According to r2SCAN, IrRh5 (space group C2/m) has an atomic volume of 13.8 A^3/atom. According to r2SCAN, Al2InAg6 (space group C2/c) has an atomic volume of 17.4 A^3/atom. At the r²SCAN+rVV10 level, C6H2NF5 (space group Cc) shows an atomic volume of 10.2 A^3/atom. Measurements on C6H2NF5 (Cc) find a volume of 10.79 Å³/atom (100 K, diffraction). According to r²SCAN+rVV10, KInZrBr6 (space group P-31c) has an atomic volume of 35.7 A^3/atom. According to r2SCAN, RuZr6Si2 (space group P-62m) has an atomic volume of 19.7 A^3/atom. At the r2SCAN level, La2SbS5 (space group Pbam) shows an atomic volume of 23.0 A^3/atom. At the r²SCAN+U level, Cr2MnF8 (space group I-42m) shows an atomic volume of 11.2 A^3/atom. According to r2SCAN, LaFeBC (space group P4/nmm) has an atomic volume of 14.6 A^3/atom. At the r²SCAN+rVV10 level, C13H17BrClNO2 (space group P2_1) shows an atomic volume of 9.7 A^3/atom. According to r2SCAN, dierbium trisulfide (Er2S3) (space group P2_1/m) has an atomic volume of 22.4 A^3/atom. At the r2SCAN level, Mn3Ti5 (space group P4/mmm) shows an atomic volume of 14.4 A^3/atom. According to r2SCAN, SnGa5In4 (space group P4/nmm) has an atomic volume of 23.1 A^3/atom. According to r2SCAN, RuSc4Sb (space group P2_1/m) has an atomic volume of 21.2 A^3/atom. At the r2SCAN level, Zn3Cu2 (space group Fdd2) shows an atomic volume of 12.8 A^3/atom. At the r2SCAN level, GaRu2La2 (space group C2/c) shows an atomic volume of 22.1 A^3/atom. According to r²SCAN+U, Co3K2O6 (space group C2) has an atomic volume of 11.7 A^3/atom.